Simulation summary

[HSE06] In3P2Sb (Imm2): theoretical lowest direct band-gap energy E_dir = 0.763 eV
[rev-vdW-DF2] In3Se2S (Cm, #8): theoretical lowest direct band-gap energy E_dir = 0.326 eV
[HSE06@PBE] PbSiCTe (R3m, #160): theoretical lowest direct band-gap energy E_dir = 0.908 eV
[PBE] WSeTe (P63mc, #186), two-dimensional crystal, 3 layers: theoretical lowest direct band-gap energy E_dir = 0.286 eV
[PBE+D3] α-lithium oxide: theoretical lowest direct band-gap energy E_dir = 5.198 eV
[HSE06@PBE] HfSnO4(110) surface (I41md, #109), 9.6 Å film: theoretical lowest direct band-gap energy E_dir = 4.119 eV
[PBE0@PBE] tetragonal hafnium oxide: theoretical lowest direct band-gap energy E_dir = 7.263 eV [experiment: HfO2 (phase not stated): smallest direct gap 5.9 eV]
[HSEsol] Zn5Se4Te (I-4m2), (100) surface, 4.1 Å film: theoretical lowest direct band-gap energy E_dir = 2.923 eV
[HSE06] hexagonal WSi2 (P6222): theoretical lowest direct band-gap energy E_dir = 1.175 eV
[vdW-DF] B3 aluminum arsenide(110) surface, 10.0 Å film: theoretical lowest direct band-gap energy E_dir = 1.562 eV [experiment: bulk AlAs (F-43m): smallest direct gap 3.13 eV (Gamma-Gamma)]
[HSE06@PBE] Al2O3 (Pnnm), (010) surface, 14.6 Å film: theoretical lowest direct band-gap energy E_dir = 4.944 eV [experiment: bulk Al2O3 (α, R-3c): band gap 8.8 eV (300 K)]
[LDA] beta-tin nitride(0001) surface, 6.9 Å film: theoretical lowest direct band-gap energy E_dir = 0.203 eV [experiment: bulk Sn3N4 (Fd-3m): band gap 1.6 eV (powder, soft X-ray absorption and emission spectroscopy)]
[HSE06@PBE] stannous fluoride (SnF2) (Fm-3m, #225), (111) face, 10.0 Å film: theoretical lowest direct band-gap energy E_dir = 4.315 eV
[PBE] tetragonal lithium metaborate: theoretical lowest direct band-gap energy E_dir = 7.462 eV [experiment: LiBO2 (P21/c): optical gap 7.56 eV (vacuum-UV transmission cutoff)]
[PBEsol] rutile germanium dioxide: theoretical lowest direct band-gap energy E_dir = 1.896 eV [experiment: optical gap 5.35 eV (rutile, direct-allowed transition)]
[HSE06@PBE] indium monotelluride (InTe) (P63/mmc, #194), two-dimensional crystal, 2 layers: theoretical lowest direct band-gap energy E_dir = 1.613 eV [experiment: InTe (P63/mmc): band gap 2.1 eV (film, 1 layer, scanning tunnelling spectroscopy)]
[LDA] H2P2ZrO6 (P-3m1): theoretical lowest direct band-gap energy E_dir = 4.218 eV
[HSE06] γ-lithium aluminate(001) surface, 6.3 Å film: theoretical lowest direct band-gap energy E_dir = 5.470 eV
[HSE06@PBE] alpha-quartz SiO2 (P3221), (0001) surface, 7.4 Å film: theoretical lowest direct band-gap energy E_dir = 5.359 eV [experiment: bulk SiO2 (P42/mnm): optical gap 8.75 eV (single crystal, 290 K, optical absorption threshold)]
[PBE] delafossite copper indium oxide(11-20) surface (R-3m, #166), 8.4 Å film: theoretical lowest direct band-gap energy E_dir = 0.206 eV
[r2SCAN] GeSi2 (C2/c, #15): theoretical lowest direct band-gap energy E_dir = 0.765 eV
[HSE06@PBE] MgCdTe2 (R3m, #160): theoretical lowest direct band-gap energy E_dir = 2.023 eV
[HSE06] InSbSeTe2 (R3m, #160): theoretical lowest direct band-gap energy E_dir = 1.071 eV
[PBE+D3(BJ)] lead tetrafluoride (PbF4) (I4/mmm, #139), two-dimensional crystal, 2 layers: theoretical lowest direct band-gap energy E_dir = 2.419 eV